DFT results

## NaBC (P63/mmc), biaxial ε_∥ = -1.5%, (0001) plane
WC results
calculated min. direct gap: 0.635 eV

## Cu3N (Pm-3m), +0.8% biaxial strain in the (110) plane
PBEsol+U results
calculated min. direct gap: 1.750 eV
lab value: Cu3N (Pm-3m): smallest direct gap = 2.21 eV (film, deposited in pure N2 at 3.5 Pa, Tauc plot)

## rocksalt quicklime, ε_[110] = +1.5%, uniaxial
TASK results
calculated min. direct gap: 5.611 eV
lab value: unstrained CaO (NaCl structure, Fm-3m): smallest direct gap = 6.88 eV (2 K, at X)

## SnBeLi2Se4 (I-4)
r2SCAN+SOC results
calculated min. direct gap: 2.225 eV

## Al3NAs2 (I-4m2)
HSEsol results
calculated min. direct gap: 0.938 eV

## AgNaF2 (P21/m), ε_[100] = +2%, uniaxial
DD-RSH-CAM results
calculated min. direct gap: 6.152 eV

## Bi2MoO6 (I-42m)
DFT-LDA results
calculated min. direct gap: 2.821 eV

## KBeAs (P-6m2)
QSGW results
calculated min. direct gap: 2.328 eV

## GeSe (P3m1)
M06-SX results
calculated min. direct gap: 1.667 eV
lab value: GeSe (Pnma): smallest direct gap = 1.15 eV (single crystal, room-temperature absorption)

## Ca3SeC3 (P-6m2), biaxial ε_∥ = +1%, (0001) plane
GLLB-SC results
calculated min. direct gap: 3.308 eV

## ordered ZnSe0.2Te0.8 (Imm2)
r²SCAN results
calculated min. direct gap: 1.576 eV

## ordered Ba0.75Ca0.25S (P4/mmm), in the Ba3CaSe4 lattice
HSE results
calculated min. direct gap: 3.232 eV